Computed values

At the r2SCAN+rVV10 level, trigonal In2Mg2Te5 (P-3m1) shows a volume of 32 A^3/atom.

According to r2SCAN+U, ZnNbO3F (P21/m) has a volume of 12 A^3/atom.

At the r2SCAN, for the best-conducting or the mean polarisation level, rhombohedral Cu12Ni5La2 (R-3m) (remark: above a zero of ε1 at 8.69 eV that is too damped to count) shows a lowest plasmon energy for the electric field along the most conductive direction or averaged over directions of 10.99 eV.

According to r2SCAN+rVV10, As2TeSe2 (C2/m) has a κ_lat along the a axis at 300 K from the phonon Boltzmann equation in r2SCAN of 0.62 W/m-K, a κ_lat,b (300 K, BTE, r2SCAN) of 2.73 W/m-K, a c-axis κ_lat at 300 K from first-principles Boltzmann transport (r²SCAN) of 0.83 W/m-K, a phonon mean free path at which the normalized cumulative κ_L reaches 0.5 (BTE with r2SCAN, T = 300 K) of 9.5 nm, a κ_L (avg., isotopically pure, 300 K, r2SCAN-BTE) of 1.39 W/m-K and a four-phonon contribution to the total scattering rate of heat-carrying phonons at 300 K (BTE, r2SCAN) of 11.0 %.

According to HSE, ZrCuSiAs-type ZnLaAsO (P4/nmm) has a calculated minimum vertical gap between the valence and conduction bands of 1.31 eV. Experimentally, it has a band gap of 1.5 eV (tetragonal ZrCuSiAs-type, quoted from earlier work).

At the Ziman's formula (on r2SCAN's electron-phonon coupling, with PBEsol's spin-orbit correction) level, La10Sn4O3 (I4/mmm) shows a phonon-limited TCR at 300 K (r2SCAN, including any SOC correction) of 0.352 % per K.

According to r2SCAN+rVV10, tetragonal SnAu2HgS4 (I-42m) (remark: without spin-orbit coupling) has a calculated band gap of 0.0 eV.

At the r²SCAN level, HoMoN2 (Pnma) shows a volume of 12 A^3/atom.

At the r2SCAN+D4 level, orthorhombic CFC-12 (Fdd2) shows a shear elastic modulus of 3 GPa and a tensile modulus of 7 GPa.

According to the spin-polarised Bethe-Salpeter equation (on G0W0's levels from HSE06), MgV2O5 (Cmcm) has an E_dd (lowest exciton, BSE) of 1.37 eV.

According to the Boltzmann equation for a metal (on r2SCAN's electron-phonon coupling, with PBEsol's spin-orbit correction), hexagonal tantalum disilicide has an electron mean free path λ at 300 K (r2SCAN, with any SOC correction) of 8.4 nm, a ρ_ph(300 K) from r2SCAN with any SOC correction of 30.65 uOhm cm, an electrical resistivity of a square nanowire 8 nm wide at 300 K (r2SCAN, with any SOC correction) of 34.5 uOhm cm, a r2SCAN Drude scattering time τ of electrons at 300 K, including any SOC correction of 12.1 fs, a resistivity anisotropy ρ_max/ρ_min of 1.75 and an electron-phonon resistivity at 300 K along the direction of highest conductivity of 21.87 uOhm cm.

According to HSE, orthorhombic InHg2CuS4 (Pmn21) has a lattice thermal conductivity κ_a at 300 K (Boltzmann transport, HSE06 hybrid functional) of 1.91 W/m-K, a HSE06-BTE κ_l ∥ b at 300 K of 1.31 W/m-K, a κ_L along c at 300 K (HSE06, phonon BTE) of 1.44 W/m-K, a HSE06 BTE mean free path Λ_50 at 50% thermal conductivity accumulation at 300 K of 50.0 nm, an isotopically pure mean κ_L at 300 K (HSE06, BTE) of 1.56 W/m-K and a four-phonon scattering fraction for heat-carrying phonons at 300 K (BTE, HSE06) of 31.6 %.